MACE-MPA-0 (machine-learned potential) predicts that cubic TiHfLaNaO6 (space group #216) has a volume of 12.8 Å³ per atom.
PET-OMat-S (machine-learned potential) predicts that trigonal AlMoTiC (space group #164) (under an applied pressure of 6 GPa) has a lowest zone-centre optic mode frequency (negative when imaginary) of 93.83 cm-1.
WC predicts that monoclinic TaBiBa2O6 (-1.5% biaxial strain in (100), no Poisson relaxation) has a theoretical Eg^dir of 2.438 eV. Experiment gives TaBiBa2O6 (R-3) a band gap of 3.2 eV (film, 40 nm, optical absorption).
DFT (PBEsol) predicts that rhombohedral In2MgGeO6 (space group #146) has a density of 6.345 g/cm³, an average nearest-neighbor distance of 1.972 angstrom, an a-axis length of 5.260 angstrom, a c of 13.84 angstrom and an average distance from the Mg site to its 3 nearest neighbors of 2.026 angstrom.
DFT (r2SCAN) predicts that C40 CrSi2 (space group #180) (under uniaxial strain of +3% in the [0001] direction) (remark: without LO-TO splitting) has a highest-frequency Γ mode without LO–TO splitting of 473 cm-1. Experiment gives CrSi2 (P6222) a highest zone-centre phonon of 456 cm⁻¹ (the highest Raman-active mode, at 295 K, by Raman spectroscopy, on a single crystal).
DFT (PBEsol) gives monoclinic Sn2Hf2S7Se (space group #8) (under biaxial strain of +2% in the (001) plane) a volume of 23.8 Å³ per atom.
r²SCAN+rVV10 predicts that orthorhombic ZnMgO2 (space group #26) has a theoretical Eg^dir of 2.580 eV. When ZnMgO2 (alloy, P63mc) is measured, the band gap is 4.5 eV (film).
optB88-vdW predicts that WMoTe4 (space group P-6m2) has a lowest zone-centre optic mode frequency (negative when imaginary) of 19.39 cm-1.
DFT (r2SCAN) predicts that tetragonal BiHgO2 (space group #99) (under an applied pressure of 2 GPa) has a D(E) averaged from about 0.2 eV below to about 0.2 eV above EF of 1.003 states/eV per atom and a mean Fermi speed of 1.611 10⁵ m/s.
MACE-MPA-0 (machine-learned potential) gives rhombohedral AlYSc2O6 (space group #146) an E_f of -3.47 eV/atom.
DFT (PBEsol) predicts that SrCaCd4Bi4 (space group P2/m) (+1.5% biaxial strain in the (001) plane) has a volume of 31.2 Å³ per atom.
DFT (PBE) predicts that Sr2ZrVO6 (space group P4/mmm) has a volume of 13.0 Å³ per atom.
DFT (PBE) predicts that B2 TlCl has a K0 of 23 GPa. In experiments on it, the bulk modulus is 23.56 GPa (cubic).
DFT (r2SCAN) gives tetragonal Ni2Pt3Co2Mn (space group #99) (remark: doubtful: it includes the strain energy of another functional's geometry) an E_f of -0.10 eV/atom.
DFT (PBEsol) predicts that a sheet of Bi2Te3 (+3% uniaxial strain along a shortest lattice vector, other dimensions held) has an energy relative to the unstrained structure of 4.841 meV atom⁻¹ and a uniaxial stress (tension positive) of 1.566 N/m.
MACE-MPA-0 (machine-learned potential) predicts that monoclinic NbTaSe5 (space group #10) has a volume of 29.5 Å³ per atom.
DFT (PBEsol) gives hexagonal CdTe (remark: doubtful) a static dielectric constant ε0 of 11.4. When CdTe (phase not stated) is measured, the static permittivity is 10.5 (single crystal, 80 K, polished on pitch, infrared reflectivity).
DFT (r2SCAN) predicts that trigonal Al2Nb3TiC2 (space group #156) (under biaxial strain of +2.4% in the (0001) plane) has a D(E) averaged from about 0.2 eV below to about 0.2 eV above EF of 0.426 states/eV per atom.
PET-OMAD-S (machine-learned potential) gives hexagonal Ru6MoW (space group #187) a volume of 13.8 Å³ per atom.
DFT (r2SCAN) gives Ruddlesden–Popper Sn2Ba3O7 a density of 6.800 g/cm³, an average nearest-neighbor distance of 2.238 angstrom, an a-axis length of 4.152 angstrom, a c of 21.57 angstrom and an average distance from the Ba site to its first coordination shell of 2.871 angstrom. In experiments on it, a = 4.129, c = 21.46 Å (powder).
DFT (PBEsol) gives K2NiF4-type ZrSr2O4 a volume of 15.3 Å³ per atom.
DFT (PBEsol) predicts that orthorhombic NbTa3O10 (space group #38) (under biaxial strain of -0.8% in the (001) plane) has an a-axis length of 7.084 angstrom, a cell parameter along the b axis of 7.092 angstrom, a c of 9.534 angstrom, a density of 5.518 g/cm³, an average nearest-neighbor distance of 1.868 angstrom and a shortest Ta nearest-neighbour distance of 1.865 angstrom.
DFT (PBEsol) gives hexagonal Al3Ta2C4 (space group #194) (ε = +2% along [1-100], all other strain components zero) a D(E) averaged from about 0.4 eV below to about 0.4 eV above EF of 0.142 states/eV per atom, an energy relative to the unstrained structure of 5.895 meV atom⁻¹ and a uniaxial stress (tension positive) of 8.321 GPa.
DFT-LDA gives a sheet of Ga3Se2S (remark: doubtful) a hole effective mass (harmonic mean over directions) of 3.890 m_e.